monoclinic Al3Mg2KSi2O10F2 in C2, temperature: 300, grain: 20; r2SCAN; lattice thermal conductivity along c at 300 K by the Boltzmann equation in r2SCAN: 1.34 W/(m K)
orthorhombic Ti2PbO6 in Pbcn, temperature: 300; r2SCAN; lattice thermal conductivity along c at 300 K by the Boltzmann equation in r2SCAN: 4.49 W/(m K)
tetragonal GaHg2CuS4 in I-42m, temperature: 300; r2SCAN; lattice thermal conductivity along c at 300 K by the Boltzmann equation in r2SCAN: 0.73 W/(m K); rise in the lattice thermal conductivity in r2SCAN at 300 K with one isotope of each element: 0.53 %
zinc-blende CdTe in F-43m, temperature: 300; r²SCAN+rVV10; lattice thermal conductivity along c at 300 K by the Boltzmann equation in r2SCAN: 5.41 W/(m K); rise in the lattice thermal conductivity in r2SCAN with dispersion forces at 300 K with one isotope of each element: 2.27 %; vs experimental value: thermal conductivity = 7.5 W/(m K) (300 K)
Hf3SnO8 in P-1, temperature: 300; r2SCAN; lattice thermal conductivity along c at 300 K by the Boltzmann equation in r2SCAN: 5.45 W/(m K)
orthorhombic SnTi2CaO6 in Pmc21, temperature: 300; r2SCAN; lattice thermal conductivity along c at 300 K by the Boltzmann equation in r2SCAN: 2.38 W/(m K)
tetragonal AlMg2AgS4 in I-42m; r2SCAN; lattice thermal conductivity along c at 300 K by the Boltzmann equation in r2SCAN: 3.82 W/(m K)
ZnSnSb2 in I-42d, temperature: 300; r²SCAN+rVV10; lattice thermal conductivity along c at 300 K by the Boltzmann equation in r2SCAN: 11.95 W/(m K); vs experimental value: thermal conductivity = 4.1 W/(m K) (polycrystal, 85% dense, 295 K, less the electrons' part, laser flash)